| Compound | Space group | Case | Theory | Computed minimum vertical band gap [eV] | lab value |
|---|---|---|---|---|---|
| wurtzite ZnS | P63mc | +1.5% biaxial strain in the (0001) plane | GW (G₀W₀@PBEsol) | 3.354 | unstrained ZnS (2H, P63mc): band gap = 3.91 eV (2 K, gap at Gamma) |
| rocksalt NaCl | Fm-3m, cubic | - | GW (G₀W₀@PBE) | 8.107 | band gap = 9.0 eV |
| ordered Sc0.5In0.5N | P4/mmm, tetragonal | - | PBE0 | 2.816 | - |
| C | Fd-3m | at 6 GPa | HSE06@PBE | 6.985 | C (diamond, Fd-3m) at ambient pressure: smallest direct gap = 7.4 eV (298 K) |